Compound, Symmetry, Theory, F ion's valence in the Hubbard-I limit, "Energy to bring an electron from the filled bands into the f shell, in the Hubbard-I limit [eV]"
trigonal La2CeAs3, "P-3m1, no. 164", "the Hubbard-I limit (on PBEsol, with multiplets scaled to measurement)", 3, 4.4